With an optimally tuned hybrid with spin-orbit coupling, we obtain for body-centered cubic Ag3PO4 a theoretical band gap of 3.21 eV.
With r2SCAN meta-GGA, we obtain for cubic AlRhY4 in F-43m, #216 a theoretical band gap of 0.00 eV.
Calculations on rhombohedral ZrLiS2 in R3m, #160 with r2SCAN meta-GGA yield a crystal elongation from the Wulff construction of 1, a flatness of the equilibrium crystal shape of 1.45, a surface area fraction of the dominant form on the equilibrium crystal shape of 43 %, a Wulff-averaged surface energy of 0.513 J m⁻², a formation energy of a 5 nm nanoparticle of -1.632 eV atom⁻¹ and a degree of sphericity of the equilibrium crystal habit of 0.87.
Calculations on Fe3Al2Si3 in P-1 with r2SCANh yield a theoretical smallest direct gap of 1.06 eV, a density of 5.39 g/cm^3 and an energy relative to competing phases of 16 meV/atom. Measurements on it find a band gap of 0.18 eV (polycrystal, Arrhenius plot of resistivity).
With r2SCAN+D4, we obtain for a (10-1)-oriented monoclinic Th2CI3 surface in C2/m, #12 a work function Φ of 3.68 eV.
With HSE06 hybrid DFT, we obtain for rhombohedral Ti7GeV16O56 in R-3, #148 a theoretical electronic band gap E_g with SOC included of 3.49 eV.
With r2SCAN meta-GGA, we obtain for beta-MgAgSb in P4/nmm a density of 6.33 g/cm^3, an energy relative to competing phases of 46 meV/atom, a cohesive energy of the solid of 2.62 eV atom⁻¹ and a density of states at the Fermi level of 0.10 per eV per atom.
Calculations on a (331)-oriented cubic Laves phase Ir2Nd surface with r2SCAN meta-GGA yield a work function Φ of 3.46 eV.
With r2SCAN meta-GGA, we obtain for cubic Ga5MgO8 in F-43m, #216 a shear elastic modulus of 69 GPa and a modulus of elasticity of 183 GPa.
With r2SCAN+D4, we obtain for rhombohedral LiSb2Te4 in R-3m, #166 a theoretical band gap of 0.00 eV.
With the study of a defect in HSE06 (with r2SCAN's lattice and size correction), we obtain for F on O's site in SrGe(PO4)2 in C2/c an acceptor transition level of the defect above the valence band maximum (HSE06) of 4.52 eV, a HSE06 ionization energy of the deepest defect level, measured from the nearer band edge of 2.03 eV and a dopant donor level below the CBM (HSE06) of 2.03 eV.
Calculations on rhombohedral BiZn2FeTi2P6O24 in R3, #146 (gap: own, wavelength: 589, thickness: 500) with r2SCAN+U yield a theoretical offset of the absorption edge above E_g of 0.07 eV, a theoretical Kane parameter E_p for the transition across the lowest direct bandgap of 0.04 eV, a real refractive index (589 nm) of 2.05 and a refractive-index anisotropy at 589 nm of 0.035.